When SrRuTeO6 in P312, trigonal is calculated with r2SCAN+SOC, the net magnetic moment μ is 0.2 μ_B/atom.
When Sc2Ti3Ir in R-3m is calculated with DFT (r2SCAN), the net magnetic moment μ is 0.7 μ_B/atom.
When CoSnF6 in R-3, rhombohedral is calculated with DFT-PBEsol, the net magnetic moment μ is 0.4 μ_B/atom.
We ran HSE12 on Fe6Co2NiSi3 in Imm2 and found that its net magnetic moment μ is 1.7 μ_B/atom.
We ran DFT-PBEsol on La6CoO12 in R-3, rhombohedral and found that its net magnetic moment μ is 0.2 μ_B/atom.
When MoIr2CuAl4 in P4mm is calculated with DFT (r2SCAN), the net magnetic moment μ is 0.1 μ_B/atom.
When FeRh2In in P4/mmm, tetragonal (uniaxial strain ∥ [100]: -4.5%, transverse dimensions constant) is calculated with DFT-PBEsol, the net magnetic moment μ is 1.1 μ_B/atom.
In experiments on Mn2CoSn (F-43m), the saturation moment per atom is 0.745 μB (polycrystal, 5 K, SQUID). When Mn2CoSn in F-43m, cubic is calculated with DFT (LDA), the net magnetic moment μ is 0.8 μ_B/atom.
We ran PBEsol+U on MgVO2 in C2/m and found that its net magnetic moment μ is 0.0 μ_B/atom.
We ran DFT (r2SCAN) on Bi2CrAlO6 in R3 (on the lattice of Bi2CrGaO6) and found that its net magnetic moment μ is 0.3 μ_B/atom.
When Cs2MnF2Cl4 in I4/mmm is calculated with DFT (r2SCAN), the net magnetic moment μ is 0.3 μ_B/atom.
We ran r2SCAN+rVV10 on Sr2LaRu3O9 in P-3m1, trigonal and found that its net magnetic moment μ is 0.3 μ_B/atom.
We ran hybrid DFT (HSE06) on Fe3PdB2 in Fmm2, orthorhombic and found that its net magnetic moment μ is 1.4 μ_B/atom.
When VGaO3 in R-3, rhombohedral is calculated with hybrid DFT (HSE06), the net magnetic moment μ is 0.4 μ_B/atom.
We ran DFT-PBEsol on LaCuSi in P-6m2, hexagonal (using the LaZnSi cell parameters) and found that its net magnetic moment μ is 0.0 μ_B/atom.
We ran MS-PBEl on monoclinic LiMnO2 in C2/m (remark: not the ground state) and found that its net magnetic moment μ is 1.0 μ_B/atom.